Simulation summary

Crystal; Space group; Case; Theory; Result; observed
LaCu2; P6/mmm; -; MS2; mean atomic volume 20.2 Å^3/atom; volume 20.76 Å³/atom (diffraction)
marcasite-type RuAs2; Pnnm; +2.4% biaxial strain in the (001) plane, other dimensions held; MS2; calculated E_g (direct) 0.976 eV; -
O3-NaRhO2; R-3m; biaxially strained by -3% in the (0001) plane; MACE-MPA-0+D3(BJ) (machine-learned potential); "strain-induced change in total energy 17.16 meV per atom; average in-plane stress (tensile positive) -8.334 GPa"; -
Bi2Sr2CaCu2O8; I4/mmm; at 1.5 GPa; AM05; near-Fermi-level density of states (DOS, window half-width ≈ 0.4 eV) 0.168 states/eV per atom; -